DFT (r2SCAN) predicts that NbMo8 (I4/mmm) has a lattice constant a of 9.498 Å, a lattice constant c of 3.166 Å, a density of 10.01 g/cm³, a mean distance to the nearest neighbour of 2.716 Å and a mean distance from Mo to its 8 nearest neighbours of 2.739 Å.

DFT (r2SCAN) gives gold substituting for zinc (Au_Zn) in Cd₂ZnS₂Se (Cm) (substituted fraction x = 1/5) a lattice constant a of 7.127 Å, a lattice constant b of 12.42 Å, a lattice constant c of 4.132 Å, a mean distance from the doped site to its 4 nearest neighbours of 2.570 Å and a change in volume per atom of 0.873 %.

In experiments on CuAlS2 (I-42d), a = 5.312, c = 10.42 Å (diffraction). DFT (r2SCAN) gives chalcopyrite CuAlS₂ a lattice constant a of 5.292 Å and a lattice constant c of 10.46 Å.

DFT-PBEsol predicts that Hf₂Zr₃CrN₆ (P3̄m1) has a lattice constant a of 3.180 Å and a lattice constant c of 15.18 Å.

DFT (r2SCAN) predicts that Hf₅NbRh₄ (P4/mmm) has a lattice constant a of 3.306 Å, a lattice constant c of 16.19 Å, a density of 13.12 g/cm³, a mean distance to the nearest neighbour of 2.823 Å and a shortest distance between two atoms of 2.778 Å.

DFT (r2SCAN) predicts that TaRh (P2/m) has a lattice constant a of 4.838 Å, a lattice constant b of 2.834 Å, a lattice constant c of 7.114 Å, a density of 15.03 g/cm³, a mean distance to the nearest neighbour of 2.742 Å and a β of the conventional cell of 105.2 °.

DFT (r2SCAN) predicts that Ca substituting for Mg in Rb2MgMnF6 (Fm-3m) (1 in 4) has a lattice constant a of 8.391 Å, a mean distance from the doped site to its 6 nearest neighbours of 2.180 Å and a change in volume per atom of 3.967 %.

DFT-PBEsol predicts that FeRh₄ZnSn₂ (P4/mmm) has a lattice constant a of 4.165 Å, a lattice constant c of 6.792 Å, a density of 10.86 g/cm³, a mean distance to the nearest neighbour of 2.681 Å and a mean distance from Sn to its 12 nearest neighbours of 2.773 Å.